Simulation summary

Compound & Space group & Case & Method & Remark & Result & expt. \\
\hline
orthorhombic ScOF & Fddd & titanium at the scandium position, 1 in 8 & DFT (r2SCAN) & - & ΔE$_{sub}$ 2.19 eV & - \\
wurtz-kesterite SnZnLi$_2$S$_4$ & - & gold at the zinc position, 12.5% Au & hybrid DFT (HSE06) & - & theoretical maximum gap around the Fermi energy 1.911 eV; theoretical E$_{gap}$ (HOMO-LUMO) 1.087 eV; total magnetic moment per cell 1 μ_B; maximum site-projected spin moment 0.297 μ_B & undoped SnZnLi2S4 (Pc): band gap = 2.87 eV (powder, diffuse reflectance) \\
monoclinic AgTeSe$_4$ & P2/c & (110) facet, 7.9 Å film & WC & - & average DOS within approximately ±0.2 eV of the Fermi level 0.457 states/eV per atom & - \\
PdZn8 & I4/mmm & Li substituting for Zn (next to 2 Pd and 10 Zn), 1 in 24 & DFT (r2SCAN) & - & unit-cell edge length a 8.153 Å; c-axis lattice parameter 3.755 Å; avg. dopant–NN distance (12 neighbors) 2.694 Å; relative change in mean atomic volume -0.195 % & - \\
trigonal In$_2$ZnLa$_3$ & P$\bar{3}$m1 & (10$\bar{1}$0) facet, 4.7 Å film & DFT (r2SCAN) & - & average DOS within approximately ±0.2 eV of the Fermi level 0.968 states/eV per atom & - \\
rhombohedral Zn$_2$HgS$_3$ & R3m & aluminum at the zinc position (site 1 of 2), 1 in 8 & optB88-vdW & doubtful: it includes the strain energy of another functional's geometry & ΔE$_{sub}$ 0.36 eV & - \\
YScAgZn & F-43m & - & PET-OMAD-S (machine-learned potential) & - & longitudinal sound speed in the polycrystalline material 4.197 km/s; transverse wave speed c$_T$ in a polycrystalline solid 2.085 km/s; Debye temperature Θ$_D$ from the average sound velocity 254.0 K & - \\
orthorhombic GaNb$_3$N & Cmcm & - & DFT (r2SCAN) & - & theoretical density 8.294 g/cc; mean nearest-neighbor separation 2.270 Å; unit-cell edge length a 3.300 Å; cell length b 10.56 Å; c-axis lattice parameter 8.327 Å; mean Nb–neighbor distance (2 nearest neighbors) 2.186 Å & - \\
monoclinic Mo$_4$VGeSi$_2$ & C2/c & zinc at the germanium position, 1 in 4 & r2SCAN+SOC & - & average DOS within approximately ±0.4 eV of the Fermi level 0.579 states/eV per atom & - \\
rhombohedral Al$_9$Mg$_5$ & R$\bar{3}$m & zinc at the aluminum position (site 1 of 3), 1 in 36 & hybrid DFT (HSE06) & - & ΔE$_{sub}$ -0.14 eV & - \\
Hf2Se3 & C2/c & - & DFT (PBEsol) & - & volume per atom 21.5 Å3/atom & - \\
rhombohedral Zn$_2$SbNi$_3$O$_8$ & R$\bar{3}$m & indium at the zinc position, 1 in 4 & DFT (r2SCAN) & not the ground state & average DOS within approximately ±0.4 eV of the Fermi level 0.185 states/eV per atom; spin polarization P close to the Fermi level 77.45 %; total magnetic moment per cell 11 μ_B; maximum site-projected spin moment 1.571 μ_B & - \\
monoclinic Sn$_2$SrRb$_2$Se$_4$ & C2/m & (010) facet, 8.4 Å film & hybrid DFT (HSE06) & - & VBM depth below vacuum 4.37 eV & - \\
LaBiPbSnO6 & R3 & - & DFT (PBEsol) & - & Hill shear modulus 27.29 GPa; polycrystalline Young's modulus (Hill) 73.58 GPa; elastic constant C$_{11}$ 185.9 GPa; elastic constant C$_{12}$ 127.8 GPa; elastic constant C$_{13}$ 59.63 GPa; elastic constant C$_{33}$ 59.05 GPa & - \\
rhombohedral ZrYPSe & R3m & (11$\bar{2}$0) facet, 3.8 Å film & DFT (LDA) & - & average DOS within approximately ±0.2 eV of the Fermi level 0.985 states/eV per atom & - \\
monoclinic Cu$_2$AuAgF$_{12}$ & C2 & - & DFT (r2SCAN) & doubtful: two programs disagree under PBEsol & mean Ag–neighbor distance (6 nearest neighbors) 2.070 Å & - \\
tetragonal AlPdMg$_4$ & I422 & (100) facet, 13.4 Å film & hybrid DFT (HSE06) & - & average DOS within approximately ±0.2 eV of the Fermi level 0.366 states/eV per atom & - \\
FeCo3Ge & Cmcm & (001) surface, 4.0 Å film & DFT (r2SCAN) & - & work function φ 4.55 eV & - \\
HfTiTa2Cr2 & C2/m & - & DFT (r2SCAN) & - & average DOS within approximately ±0.4 eV of the Fermi level 0.948 states/eV per atom; excess enthalpy over a mechanical mixture of Imma TiTaCr and Imma HfTaCr 13.84 meV per atom & - \\
CdPo & F-43m & (110) surface, 9.5 Å film & hybrid DFT (HSE06) & - & VBM depth below vacuum 5.30 eV & - \\
rhombohedral Sb$_4$Se$_3$ & R$\bar{3}$m & neutral interstitial antimony, 28-atom cell, Sb-rich & BLYP+D3 & doubtful: it includes the strain energy of another functional's geometry & defect formation energy 3.49 eV & - \\
Ca2Ta2O7 & Fd-3m & P substituting for O (next to 2 Ta), 1 in 28 & DFT (PBEsol) & - & total magnetic moment per cell 1 μ_B; maximum site-projected spin moment 0.381 μ_B & - \\
monoclinic Ba$_6$S$_5$ & C2/m & - & DFT (PBEsol) & - & volume per atom 34.8 Å3/atom & - \\
NbRu2RhAl2 & P4mm & Au substituting for Ru (8-fold site), 1 in 8 & DFT (PBEsol) & doubtful & ΔE$_{sub}$ 0.40 eV & - \\
tetragonal Ga$_4$Co$_5$Mg & P4/mmm & (101) facet, 11.2 Å film & r2SCAN+rVV10 & doubtful & total magnetic moment per atom 0.36 μB per atom & - \\
rhombohedral Al$_2$CuAu$_4$Mg & R$\bar{3}$m & (10$\bar{1}$0) facet, 5.1 Å film & DFT (r2SCAN) & - & mean nearest-neighbor separation 2.566 Å; film thickness (nucleus to nucleus) 3.877 Å; minimum atomic pair distance r$_{min}$ 2.482 Å & - \\
monoclinic Ni$_2$MnPt$_6$Fe$_3$ & C2/m & - & MACE-MPA-0 (machine-learned potential) & not the ground state & transverse wave speed c$_T$ in a polycrystalline solid 2.342 km/s; Debye temperature Θ$_D$ from the average sound velocity 323.9 K & - \\
monoclinic Ag$_9$Au$_2$Pt$_{16}$ & C2/m & far pair & DFT (LDA) & - & average DOS within approximately ±0.4 eV of the Fermi level 0.950 states/eV per atom & - \\
1T-TiS$_2$ & P$\bar{3}$m1 & bromine at the sulfur position, 1 in 18 & r2SCAN+D3(BJ) & - & unit-cell edge length a 3.413 Å; c-axis lattice parameter 5.774 Å; avg. dopant–NN distance (3 neighbors) 2.670 Å; relative change in mean atomic volume 1.928 % & - \\
monoclinic Al$_3$In$_3$As$_4$Sb$_2$ & Cm & neutral antimony-on-indium antisite defect (next to 3 As and 1 Sb), 36-atom cell & revTPSS & - & theoretical E$_{gap}$ (HOMO-LUMO) 0.159 eV & - \\
FrMnBr3 & P63/mmc & (10-10) surface, 6.6 Å film & HSE12s & not the ground state & total magnetic moment per atom 1.00 μB per atom & - \\
monoclinic HgCsBrI$_2$ & P2$_1$/m & (010) facet, 16.8 Å film & DFT (LDA) & - & electron affinity χ 4.13 eV & - \\